Simulation summary

| formula | space group | case | functional | remark | volume [Å³ per atom] | lab value |
|---|---|---|---|---|---|---|
| tetragonal MnFe$_{3}$PdNi$_{3}$ | P4mm, no. 99 | ε_[110] = +0.5%, uniaxial | DFT-PBE | - | 12 | - |
| tetragonal ScZnTlC$_{2}$ | P$\bar{4}$m2, no. 115 | - | PET-OMAD-S (machine-learned potential) | - | 16 | - |
| Ba2SrTi3O9 | Pm | +1.2% biaxial strain in the (001) plane | MACE-MPA-0+D3(BJ) (machine-learned potential) | - | 13 | - |
| TiWAl6 | P4/mmm | - | EAM (force field) | doubtful: it relaxed to a cell whose proportions differ from the given one's by over 8% | 17 | - |
| cubic CaSO$_{4}$ | F$\bar{4}$3m, no. 216 | ε_[001] = -0.5%, uniaxial | MACE-MPA-0+D3(BJ) (machine-learned potential) | - | 25 | unstrained CaSO4 (Cmcm): volume 12.73 Å³/atom (diffraction) |
| hexagonal BaMnS$_{3}$ | P6$_{3}$/mmc, no. 194 | - | DFT-PBE | - | 22 | - |
| orthorhombic ordered GaP$_{0.25}$As$_{0.75}$ | Pmm2, no. 25 | - | PET-OMAD-S (machine-learned potential) | - | 22 | - |
| rhombohedral ordered SrS$_{0.25}$Se$_{0.75}$ | R$\bar{3}$m, no. 166 | ε_[11$\bar{2}$0] = +0.5%, uniaxial | PET-OMat-S (machine-learned potential) | - | 30 | - |
| cubic LaPd$_{3}$B | Pm$\bar{3}$m, no. 221 | at a pressure of 8 GPa | DFT-r2SCAN | - | 16 | LaPd3B (Pm-3m) at ambient pressure: volume 15.13 Å³/atom (diffraction) |
| rhombohedral Ti$_{5}$C$_{2}$N$_{3}$ | R$\bar{3}$m, no. 166 | - | DFT-PBEsol | - | 10 | - |
| WVSb2 | P-6m2 | - | DFT-PBE | - | 20 | - |
| cubic FeF$_{3}$ | Pm$\bar{3}$m, no. 221 | +1.6% (001) biaxial strain | PET-OMat-S (machine-learned potential) | - | 15 | unstrained FeF3 (R-3c): volume 12.98 Å³/atom (diffraction) |
| tetragonal InAl$_{2}$Sb$_{3}$ | I$\bar{4}$m2, no. 119 | - | RPBE | - | 33 | - |
| trigonal ordered In$_{0.75}$Ga$_{0.125}$Al$_{0.125}$N | P3m1, no. 156 | ε_[0001] = -1.5%, uniaxial | DFT-PBEsol | - | 14 | - |
| tetragonal YFe$_{2}$Si$_{2}$ | I4/mmm, no. 139 | - | DFT-PBEsol | - | 14 | - |
| SrNbO2Se | P4/mmm | - | DFT (LDA) | - | 17 | - |